Simulation summary

- Ga₂LaSbTi₂ in P4mm, tetragonal, under 2 GPa pressure: DFT (PBE) (remark: doubtful) electronic DOS in a window of about ±0.2 eV centered on the Fermi energy 0.857 states/eV per atom
- AlO₆Sc₃ in R3, rhombohedral, uniaxially strained by -3% along [0001]: DFT (PBE) directionally averaged hole effective mass (harmonic mean) 1.174 m_e, total energy per atom referenced to zero strain 6.847 meV/atom, uniaxial stress (+ tensile, − compressive) -6.383 GPa
- CsCl-type rubidium iodide, biaxially strained by +2% in the (001) plane: GW (G0W0 from PBE) calculated direct gap Eg,dir 5.637 eV [expt.: unstrained RbI (Fm-3m): band gap 5.8 eV]
- wurtzite boron arsenide in P6₃mc, hexagonal: GFN1-xTB (tight binding) (remark: without LO-TO splitting) maximum zone-center phonon frequency (no LO-TO splitting) 709 cm-1 [expt.: BAs (zinc blende, F-43m): highest zone-centre phonon 698 cm⁻¹ (single crystal, 294 K, Raman spectroscopy)]
- TiMoS3Se in P3m1, +0.75% biaxial strain in the (0001) plane: DFT-LDA electronic DOS in a window of about ±0.4 eV centered on the Fermi energy 0.300 states/eV per atom
- PtAgCuAl in Pmmm: PET-MAD-S 1.6 (machine-learned potential) (remark: without LO-TO splitting) maximum zone-center phonon frequency (no LO-TO splitting) 245 cm-1
- Ag₃BiS₃ in R3c, rhombohedral: r2SCAN meta-GGA density ρ 6.547 g/cc, mean nearest-neighbour distance 2.469 Å, lattice parameter along the a axis 11.24 Å, c-axis length 8.748 Å, ⟨dNN⟩ (Bi site, 3-fold coordination) 2.595 Å
- dhcp aluminum in P6₃/mmc, hexagonal, biaxially strained by +1% in the (0001) plane: DFT (PBE) lowest zone-centre optic mode frequency (negative when imaginary) 80.31 cm-1
- AsInPd₅ in P4/mmm, tetragonal, +2% equibiaxial strain in (001), other strain components zero: MACE-MPA-0 (machine-learned potential) total energy per atom referenced to zero strain 11.11 meV/atom, mean in-plane stress σ∥ (positive = tensile) 5.061 GPa
- MgCu5S6 in Cm: DFT (PBE) V/N 18.6 A^3/atom
- Cu₂S₄ZnZr in I-4, tetragonal: DFT (PBE) (remark: doubtful) directionally averaged hole effective mass (harmonic mean) 0.880 m_e
- NbAl5 in P6322: DFT (PBE) lattice parameter along the a axis 5.007 Å, c-axis length 9.050 Å, density ρ 3.850 g/cc, mean nearest-neighbour distance 2.810 Å
- rocksalt calcium sulfide in Fm-3m, cubic: HSE06 hybrid DFT calculated bandgap energy 3.46 eV [expt.: band gap 4.4 eV (indirect)]
- BaSrHfSnO6 in I-4: DFT (PBEsol) (remark: doubtful: it includes the strain energy of another functional's geometry) ΔHf -2.86 eV atom⁻¹
- ordered Sn₁.₅Ge₀.₅C in I-4m2, tetragonal, +1.5% strain along the [110] axis, no transverse cell relaxation: DFT (PBE) mean nearest-neighbour distance 2.327 Å, shortest bond length from Sn to its first coordination sphere 2.267 Å, longest center-to-vertex distance in the Sn coordination polyhedron 2.582 Å
- θ-alumina in C2/m, monoclinic, biaxially strained by +4.5% in the (001) plane: DFT (PBE) longest center-to-vertex distance in the O coordination polyhedron 2.085 Å, out-of-plane strain ε⊥ for the (001) orientation -1.821 %
- ordered GeS₀.₆Se₀.₄ in Imm2, orthorhombic: MACE-MPA-0 (machine-learned potential) ΔHf -0.21 eV atom⁻¹
- Cd₇S₅Se₂ in R3m, rhombohedral: DFT (PBE) calculated direct gap Eg,dir 0.542 eV
- Ca₃Pb in Pm-3m, cubic, biaxially strained by -1% in the (110) plane: MS2 (remark: doubtful: the average over energy may be far from the value at the Fermi level itself, and can even change the other way) electronic DOS in a window of about ±0.2 eV centered on the Fermi energy 0.300 states/eV per atom, ⟨vF⟩ 1.610 10⁵ m/s
- NbOTe in Pmn2₁, orthorhombic, under 5 GPa pressure: rSCAN electronic DOS in a window of about ±0.2 eV centered on the Fermi energy 0.583 states/eV per atom
- CrF₆Rb₂Tl in Fm-3m, cubic: DFT (PBE) largest local magnetic moment (spin contribution) 2.829 μB
- ordered GaSe₀.₅S₀.₅ in P6₃mc, hexagonal, +2% strain along the [1-100] axis, no transverse cell relaxation: PBE+D3(BJ) (remark: doubtful) static dielectric constant 9.6
- rocksalt calcium selenide: DFT (PBEsol) V/N 25.4 A^3/atom
- HfZrS4 in P3m1: rev-vdW-DF2 second-order elastic constant C13 9.63 GPa, second-order elastic constant C33 36.93 GPa, second-order elastic constant C44 6.95 GPa, Poisson's ratio (Hill) 0.249